With DFT-r2SCAN, we obtain for orthorhombic V3Ge (No. 63) a formation enthalpy of -0.33 eV/atom. As measured, V3Ge (cubic, Pm-3n) has a formation enthalpy of -141.2 kJ/mol (298 K).

Calculations on Hf2Au4Cd3 (P-3m1) with DFT-PBEsol yield a formation enthalpy of -0.33 eV/atom.

Calculations on cubic IrV3N (No. 221) with DFT-HSE06 (remark: doubtful: it includes the strain energy of another functional's geometry) yield a formation enthalpy of -0.83 eV/atom.

With OFR2, we obtain for triclinic C6H18N8O6Se2 (No. 2) (remark: doubtful: it includes the strain energy of another functional's geometry) a formation enthalpy of -0.47 eV/atom.

Calculations on trigonal Ag2MgBaP2O8 (No. 147) with WC (remark: doubtful: it includes the strain energy of another functional's geometry) yield a formation enthalpy of -2.11 eV/atom.

With HSE06+D3(BJ), we obtain for trigonal SnHf3S7Se (No. 156) a formation enthalpy of -1.51 eV/atom.

With WC, we obtain for Li8Si (I4/mmm) (remark: doubtful: it includes the strain energy of another functional's geometry) a formation enthalpy of -0.09 eV/atom.

With DFT-r2SCAN, we obtain for monoclinic SnGa2Y3Ge (No. 8) a formation enthalpy of -0.82 eV/atom.

Calculations on orthorhombic Ni5FeV2 (No. 65) with DFT-PBEsol yield a formation enthalpy of -0.22 eV/atom.

Calculations on tetragonal AgSbS2 (No. 99) with DFT-r2SCAN yield a formation enthalpy of -0.21 eV/atom. As measured, AgSbS2 (phase not stated) has a formation enthalpy of -103 kJ/mol (298 K, EMF).

With PET-OMat-S (machine-learned potential), we obtain for tetragonal AlGaCo2Ir2Hf2 (No. 115) a formation enthalpy of -0.72 eV/atom.

Calculations on tetragonal InNi6Mn (No. 123) with SevenNet-l3i5 (machine-learned potential) yield a formation enthalpy of -0.09 eV/atom.

With DFT-HSE06, we obtain for BaAu4Sn (F-43m) (remark: doubtful: it includes the strain energy of another functional's geometry) a formation enthalpy of -0.36 eV/atom.

Calculations on tetragonal NdSb2O4Cl (No. 123) with DFT-r2SCAN yield a formation enthalpy of -2.19 eV/atom.

With rVV10, we obtain for monoclinic SnZrS2Se2 (No. 12) a formation enthalpy of -0.87 eV/atom.

With DFT-r2SCAN, we obtain for orthorhombic Ga2NbO4 (No. 74) a formation enthalpy of -1.84 eV/atom.

Calculations on monoclinic AuRbCl4 (No. 14) with optB88-vdW yield a formation enthalpy of -1.17 eV/atom. When AuRbCl4 (C2/c) is measured, the formation enthalpy is -614 kJ/mol (isoperibol solution calorimetry).

With MACE-MPA-0 (machine-learned potential), we obtain for tetragonal In5ReLa (No. 123) a formation enthalpy of -0.10 eV/atom.

Calculations on tetragonal Ga2CuPSe2 (No. 119) with DFT-PBEsol yield a formation enthalpy of -0.43 eV/atom.

Calculations on monoclinic Ag7V5 (No. 12) with PET-OMat-S (machine-learned potential) yield a formation enthalpy of 0.35 eV/atom.

Calculations on Lu2SnTe (I-42d) with DFT-PBEsol yield a formation enthalpy of -0.33 eV/atom.

Calculations on monoclinic ReSn2S3Se3 (No. 8) with MACE-MPA-0 (machine-learned potential) (remark: doubtful: it includes the strain energy of another functional's geometry) yield a formation enthalpy of -0.09 eV/atom.

With DFT-r2SCAN, we obtain for chalcopyrite InCuTe2 a formation enthalpy of -0.37 eV/atom. Measurements on it find a formation enthalpy of -107.1 kJ/mol.

Calculations on tetragonal Pt2Co2Fe3Mn3 (No. 99) with DFT-PBEsol yield a formation enthalpy of -0.01 eV/atom.